First-principles data

Y2H2O2SeS in Pm, No. 6
functional: hybrid DFT (HSE06)
computed minimum direct band gap: 3.765 eV

ZnHg3S4 in R3m, No. 160
functional: PBEsol+D3(BJ)
remark: without LO-TO splitting
highest-frequency Γ mode without LO–TO splitting: 338 1/cm

MnTlSn in I4mm
functional: DFT (r2SCAN)
remark: doubtful: it relaxed to a cell whose proportions differ from the given one's by over 8%
magnetic moment per atom: 1.4 μB per atom

GaZnHf4O2 in P-6m2, No. 187
functional: SevenNet-0 (machine-learned potential)
remark: without LO-TO splitting
highest-frequency Γ mode without LO–TO splitting: 606 1/cm

trirutile zinc tantalate
functional: DFT-PBEsol
average electron effective mass: 0.91 m_0

Rh2AgCu3 in P4/mmm
functional: hybrid DFT (HSE06)
computed VBM–CBM gap: 0.0 eV

Hf3Au2 in I4/mmm
functional: optB86b-vdW
ΔHf: -0.4 eV per atom

Ti2PbSnO6 in I4mm, No. 107
functional: DFT-PBEsol
cell volume per atom: 13 Å³ per atom

TiVMoRu in F-43m, on the lattice of TiVMoCo
functional: DFT (r2SCAN)
λep: 0.533
electronic mean free path ℓ at 300 K: 6.502 nm

Co3FeSc6Mg2 in I4mm, No. 107
functional: PBEsol+SOC
magnetic moment per atom: 0.0 μB per atom

Ca2RbCsSb2 in P4mm, No. 99
functional: r2SCAN+SOC
remark: doubtful
direction-averaged hole mass mh (harmonic mean): 1.350 m_0

Pd8Ag in I4/mmm
functional: HSE12s
mean density of states in a window of roughly ±0.4 eV centred on EF: 0.940 states/eV per atom

tetradymite-type Sb2SeTe2, external pressure of 2 GPa
functional: MS2
computed VBM–CBM gap: 0.0 eV
experiment: Sb2SeTe2 (R-3m) at ambient pressure: band gap = 0.34 eV (296 K, optical transmission)

chalcostibite copper antimony disulfide in Pnma, No. 62
functional: DFT (r2SCAN)
longest S–neighbour distance in the first coordination sphere: 2.439 Å

PtAgIrNb in Pmmm, No. 47, cell parameters taken from NbIrRhPt
functional: DFT-PBEsol
mean density of states in a window of roughly ±0.2 eV centred on EF: 1.064 states/eV per atom
⟨vF⟩: 2.947 10⁵ m/s
Drude plasma energy ħω_p averaged over directions: 5.135 eV
orientation-averaged ρλ product: 7.484 10⁻¹⁶ Ω m²

In2PbS2Te2 in R3m, No. 160
functional: HISS
computed VBM–CBM gap: 0.0 eV